Computed values

When HfFeIr2 (space group P4/mmm) is calculated with r²SCAN (remark: doubtful: it relaxed to a cell whose proportions differ from the given one's by over 8%), the elastic constant C12 is 176.0 GPa, the elastic constant C13 is 199.3 GPa, the elastic constant C33 is 361.8 GPa, the elastic constant C44 is 88.93 GPa, the largest spin moment on one atom is 3.237 μB and the Poisson's ratio (Hill average) is 0.331. When monoclinic magnesium metagermanate (space group P21/m) (at a pressure of 3 GPa) is calculated with r²SCAN+D3(BJ), the computed smallest direct gap is 3.984 eV. As measured, MgGeO3 (Pbca) at ambient pressure has an optical gap of 5.68 eV (polycrystal, 295 K, diffuse reflectance). When monoclinic Zr4FePdP2 (space group Pm) is calculated with LDA, the density of states within about 0.2 eV of the Fermi level is 0.881 states/eV per atom. When monoclinic La3Si4Sn2 (space group C2/m) is calculated with PET-OMat-S (machine-learned potential), the shear modulus (Hill average) is 22.78 GPa, the Young's modulus (Hill average) is 60.76 GPa, the Poisson's ratio (Hill average) is 0.333, the longitudinal speed of sound in a polycrystal is 4.011 km/s, the transverse speed of sound in a polycrystal is 2.005 km/s and the elastic Debye temperature is 229.2 K. When orthorhombic PdSn3 (space group Cmce) (+1% (001) biaxial strain) is calculated with SevenNet-0 (machine-learned potential), the energy relative to the unstrained cell is 0.647 meV/atom and the mean in-plane stress, positive in tension is 0.449 GPa. We ran optPBE-vdW on rhombohedral selenium disulphide (space group R-3m) and found that its volume is 22.6 Å³/atom. We ran GGA-PBEsol on trigonal Na2TiN2 (space group P-3m1) (with the lattice vectors of Cu2TiN2) (remark: doubtful: the result may have an error that comes from the set-up or the analysis) and found that its elastic constant C44 is 69.18 GPa. When cubic Rb2SiH6 (space group Fm-3m) is calculated with BLYP, the elastic constant C44 is 8.29 GPa, the Poisson's ratio (Hill average) is 0.259, the longitudinal speed of sound in a polycrystal is 3.341 km/s, the transverse speed of sound in a polycrystal is 1.905 km/s and the elastic Debye temperature is 248.9 K. When hexagonal manganese monotelluride (space group P63/mmc) is calculated with GGA-PBEsol (remark: not the ground state; doubtful), the density is 7.303 g/cm³ and the lattice constant c is 5.635 Å. Experiment gives it a = 4.116, c = 6.661 Å (polycrystal, 4 K, neutron powder diffraction). Experiment gives MnTe (α, NiAs type, P63/mmc) a density of 6.14 g/cm³ (from older lattice constants, X-ray lattice constants). When orthorhombic Nb4CrB6 (space group Cmmm) is calculated with PET-OMat-S (machine-learned potential), the lowest optical phonon at the zone centre (negative if imaginary) is 130.8 cm⁻¹. When tetragonal Mg2ZnO3 (space group I4/mmm) (-1% (100) biaxial strain) is calculated with MACE-MPA-0 (machine-learned potential), the energy relative to the unstrained cell is 2.055 meV/atom and the mean in-plane stress, positive in tension is -3.383 GPa. We ran HSE on monoclinic MnFe3PtNi3 (space group Cm) ([010], [001] shear strain component = +3.6%) (remark: not the ground state) and found that its density of states within about 0.2 eV of the Fermi level is 0.341 states/eV per atom, its spin polarisation near the Fermi level is -42.38 % and its largest spin moment on one atom is 3.867 μB. When BeZnPb2As4 (space group C2) is calculated with r²SCAN, the volume is 25.0 Å³/atom. When monoclinic C3F3BrN2S3 (space group P21/m) (with the lattice vectors of C3H3BrN2S3) is calculated with HSE06+D3(BJ) (remark: doubtful), the hole mass (harmonic mean over directions) is 1.864 m_e. When triclinic Cu2ZnSnSSe3 (space group P1) (under uniaxial strain of -1.5% in the [001] direction) is calculated with r²SCAN, the energy relative to the unstrained cell is 1.221 meV/atom and the uniaxial stress, positive in tension is -1.139 GPa. When rhombohedral Co3Ga2Zn2 (space group R-3m) is calculated with r²SCAN, the volume is 12.7 Å³/atom. When BaLaMnRuO6 (space group I-4) is calculated with GGA-PBEsol (remark: doubtful: a missing or small moment may come from starting with too little spin, or none), the computed band gap is 0.00 eV. We ran r²SCAN on chalcopyrite copper aluminum selenide (space group I-42d) (-1.5% (100) biaxial strain) and found that its hole mass (harmonic mean over directions) is 0.490 m_e, its energy relative to the unstrained cell is 2.851 meV/atom and its mean in-plane stress, positive in tension is -1.389 GPa. When triclinic In6PAs2Sb3 (space group P1) is calculated with LDA (remark: doubtful: it includes the strain energy of another functional's geometry), the formation energy is -0.12 eV/atom. We ran HSE on tetragonal BeCdSi2As4 (space group I-4) and found that its lowest optical phonon at the zone centre (negative if imaginary) is 80.25 cm⁻¹. When rhombohedral CuAgSn (space group R-3m) is calculated with SOGGA11, the formation energy is -0.02 eV/atom. We ran HSE on monoclinic C4MnNS5 (space group C2/c) (at a pressure of 2 GPa) and found that its computed smallest direct gap is 1.812 eV and its hole mass (harmonic mean over directions) is 1.152 m_e. When BiAuF6 (space group Fm-3m) is calculated with GGA-PBEsol, the volume is 20.1 Å³/atom. We ran OFR2 on trigonal Hf4PtSe6Te4 (space group P3m1) (remark: doubtful: it includes the strain energy of another functional's geometry) and found that its formation energy is -1.07 eV/atom.